{"compound": "rock-salt PbTe", "space_group": "Fm-3m", "method": "DFT (PBE)", "volume [Å³/atom]": 35, "experimental value": "volume = 33.61 Å³/atom (298 K, diffraction)"}
{"compound": "Sn5C3", "space_group": "P-43m, no. 215", "method": "MACE-MPA-0 (machine-learned potential)", "volume [Å³/atom]": 20}
{"compound": "TiO2", "space_group": "P63/mmc, no. 194", "method": "rigid-ion Morse (force field)", "volume [Å³/atom]": 23, "experimental value": "TiO2 (P42/mnm): volume = 10.41 Å³/atom (diffraction)"}
{"compound": "rock-salt SnTe", "space_group": "Fm-3m", "method": "PET-MAD-S 1.6 (machine-learned potential)", "volume [Å³/atom]": 33, "experimental value": "volume = 31.45 Å³/atom (diffraction)"}
{"compound": "B3NP2", "space_group": "P3m1, no. 156", "method": "DFT (PBE)", "lattice constant a [Å]": 3.016, "lattice constant c [Å]": 15.03, "density [g/cm³]": 3.041, "mean distance to the nearest neighbour [Å]": 1.781}
{"compound": "SrCd2Sb2", "space_group": "P-3m1, no. 164", "method": "r2SCAN meta-GGA", "remark": "without LO-TO splitting", "highest zone-center phonon frequency [cm-1]": 136}
{"compound": "Hf3GeO8", "space_group": "Pmmm", "method": "r2SCAN meta-GGA", "density [g/cm³]": 8.694, "mean distance to the nearest neighbour [Å]": 2.007, "lattice constant a [Å]": 3.134, "lattice constant b [Å]": 6.660, "lattice constant c [Å]": 6.736, "mean distance from the Hf site to its 6 nearest neighbours [Å]": 2.063}
{"compound": "HgSe2", "space_group": "Pa-3, no. 205", "method": "DFT (PBE)", "density of states within about 0.4 eV of the Fermi level [states/eV per atom]": 0.272}
{"compound": "As2S3", "system": "2D sheet", "method": "DFT (PBEsol)", "remark": "doubtful: it includes the strain energy of another functional's geometry", "formation energy [eV/atom]": -0.1}
{"compound": "LiDyCrO4", "space_group": "Pmmn, no. 59", "method": "PBE+U", "formation energy [eV/atom]": -2.8}
{"compound": "Bi3Sb", "space_group": "R3m, no. 160", "system": "+0.5% isotropic strain within the (0001) plane", "method": "DFT (PBEsol)", "volume [Å³/atom]": 33}
{"compound": "Mo3ReS6Se2", "space_group": "Cm, no. 8", "system": "-2.25% isotropic strain within the (100) plane", "method": "PBE+D3(BJ)", "lattice constant a [Å]": 25.28, "lattice constant b [Å]": 3.088, "lattice constant c [Å]": 5.387, "density [g/cm³]": 6.655, "mean distance to the nearest neighbour [Å]": 2.404, "shortest distance from Re to its first shell of neighbours [Å]": 2.367}
{"compound": "PdNi2", "space_group": "C2/c", "method": "EAM (force field)", "volume [Å³/atom]": 12}
{"compound": "LiZnN", "space_group": "P42/mmc, no. 131", "method": "DFT-LDA", "volume [Å³/atom]": 9, "experimental value": "LiZnN (F-43m): volume = 9.67 Å³/atom (diffraction)"}
{"compound": "Mn3PtO", "space_group": "P-4m2, no. 115", "system": "uniaxial strain ∥ [110]: -0.8%", "method": "r2SCAN meta-GGA", "lattice constant a [Å]": 3.975, "lattice constant c [Å]": 4.245, "density [g/cm³]": 9.308, "mean distance to the nearest neighbour [Å]": 2.179, "shortest distance from Mn to its first shell of neighbours [Å]": 1.991, "longest distance from Mn to its first shell of neighbours [Å]": 2.123}
{"compound": "Pt3Zn3Sn2", "space_group": "Pmm2, no. 25", "system": "uniaxial strain ∥ [100]: -1%", "method": "DFT-LDA", "density of states within about 0.2 eV of the Fermi level [states/eV per atom]": 0.324}
{"compound": "VMoCrNi9", "space_group": "R3m, no. 160", "method": "DFT (PBE)", "formation energy [eV/atom]": -0.1}
{"compound": "ordered Ge0.6Si0.4", "space_group": "R3m, no. 160", "method": "DFT (PBE)", "lattice constant a [Å]": 3.982, "lattice constant c [Å]": 48.74, "density [g/cm³]": 4.080, "mean distance to the nearest neighbour [Å]": 2.422, "shortest distance from Ge to its first shell of neighbours [Å]": 2.425, "longest distance from Ge to its first shell of neighbours [Å]": 2.490}
{"compound": "Cs2PtCl6", "space_group": "Fm-3m, no. 225", "method": "TPSS", "volume [Å³/atom]": 34, "experimental value": "volume = 29.35 Å³/atom (diffraction)"}
{"compound": "Ag2V3S6Te", "space_group": "P-62m, no. 189", "system": "uniaxial strain ∥ [1-100]: +2.4%", "method": "DFT (PBEsol)", "volume [Å³/atom]": 17, "experimental value": "unstrained Ag2V3S6Te (P-62m): volume = 17.74 Å³/atom (293 K, diffraction)"}
{"compound": "Ba2NbSnO6", "space_group": "P4/mmm", "method": "SevenNet-l3i5 (machine-learned potential)", "bulk modulus [GPa]": 133}
{"compound": "CdTeMoO6", "space_group": "P-421m", "method": "rev-vdW-DF2", "hole mass (harmonic mean over directions) [m_e]": 1.808}
{"compound": "Sn2GePb5", "space_group": "Pmm2, no. 25", "system": "+1% isotropic strain within the (001) plane", "method": "DFT (PBEsol)", "longest distance from Sn to its first shell of neighbours [Å]": 2.930, "strain normal to the (001) plane [%]": -1.274}
{"compound": "NaMgBi", "space_group": "P4/nmm", "method": "PET-MAD-S 1.6 (machine-learned potential)", "volume [Å³/atom]": 29}